Calculations on In2ZrBr6 [P4/mnc] with DFT-r2SCAN yield a D_calc of 4.48 g/cm³, a signed distance to the hull of all other phases (positive above) of -28 meV/atom and a cohesive energy of the solid of 3.31 eV/atom.

With DFT-r2SCAN, we obtain for Co2NiPt [Imma] a maximum local moment m_max of 2.06 μ_B, a μ0M of 1.19 T, a spin polarization ratio at the Fermi energy (absolute value) of 61 % and an energy change from FM to the most stable non-FM ordering of 131 meV per magnetic atom.

Calculations on potassium molybdate [I-42d, tetragonal] with DFT-r2SCAN yield a mean atomic volume of 22.1 A^3/atom. As measured, K2MoO4 (C2/m) has a volume of 18.21 Å³/atom (diffraction).

Calculations on BeCaSiO4 [Cc, monoclinic] with DFT-HSE06 yield a computed electronic band gap of 7.01 eV.

With r2SCAN+rVV10, we obtain for PbAu2O4 [I41/a] a D_calc of 11.20 g/cm³, a signed distance to the hull of all other phases (positive above) of -103 meV/atom and a cohesive energy of the solid of 3.79 eV/atom.

With r2SCAN+rVV10, we obtain for Cu2KF4 [P-1, triclinic] (remark: the magnetic order is undecided) a net spin moment of 0.14 μB/atom.

Calculations on lithium arsenide [P6/mmm, hexagonal] with DFT-PBE yield a D_calc of 1.83 g/cm³ and a cohesive energy of the solid of 2.56 eV/atom. Experimentally, Li3As (hexagonal, P63/mmc) has a density of 2.42 g/cm³ (calculated from crystal structure).

Calculations on MgMnFeOsO6 [R3] with DFT-r2SCAN yield a D_calc of 6.67 g/cm³, a signed distance to the hull of all other phases (positive above) of 56 meV/atom and a cohesive energy of the solid of 5.31 eV/atom.

Calculations on AcRhTe [F-43m] with DFT-r2SCAN yield a net spin moment of 0.00 μB/atom.

Calculations on Bi2SrCs4 [P4_2/mcm, tetragonal] with DFT-HSE06 yield a computed electronic band gap of 0.63 eV.

Calculations on Cr3Mn2S6 [C2/m, monoclinic] with DFT-r2SCAN yield a ΔHf of -1.01 eV/atom.

With r2SCAN+U, we obtain for Fe3Y2Ba3O12 [P1, triclinic] a maximum local moment m_max of 3.91 μ_B, a μ0M of 0.00 T and an energy change from FM to the most stable non-FM ordering of -31 meV per magnetic atom.

With r2SCAN with spin-orbit coupling in second variation, we obtain for OsTiFeO6 [P312, trigonal] a μ_orb of the most magnetic atom (r2SCAN) of 0.035 μ_B.

With DFT-r2SCAN, we obtain for AuV3C [Pm-3m, cubic] a bulk elastic modulus of 192 GPa.

Calculations on CoCuCs3O5 [P-1, triclinic] with DFT-r2SCAN yield a ΔHf of -1.28 eV/atom.

Calculations on AlYBa2O5 [P2_1/m, monoclinic] with DFT-r2SCAN yield a computed electronic band gap of 4.18 eV.

Calculations on MgKAs [P4/nmm, tetragonal] with DFT-HSE06 yield a computed electronic band gap of 1.95 eV.

With DFT-PBE, we obtain for GaCuF6 [P321, trigonal] a maximum local moment m_max of 0.97 μ_B, a μ0M of 0.00 T and an energy change from FM to the most stable non-FM ordering of -203 meV per magnetic atom.

Calculations on Co2CuNaO4 [P-3m1, trigonal] with r2SCANh yield a net spin moment of 0.00 μB/atom.

Calculations on Rb2MgBr4 [I4/mmm] with DD-r2SCANH with spin-orbit coupling yield a computed electronic band gap of 6.83 eV.

Calculations on LiMn2Ti3O8 [C2/m] with r2SCAN+U yield a ΔHf of -2.83 eV/atom.

With DFT-HSE06, we obtain for Bi2MgSrK2 [Pmc2_1, orthorhombic] a computed electronic band gap of 0.59 eV.

Calculations on LiOH·H2O [Pm] (species: H2O, start: crystal) with r2SCAN+D4 (remark: the crystal is unstable) yield a reaction energy for H2O evolution of 0.69 eV per molecule.

With DFT-r2SCAN, we obtain for NaSbO3 [Pnma] a mean atomic volume of 12.6 A^3/atom. Experimentally, NaSbO3 (Pnma) has a volume of 11.21 Å³/atom (diffraction).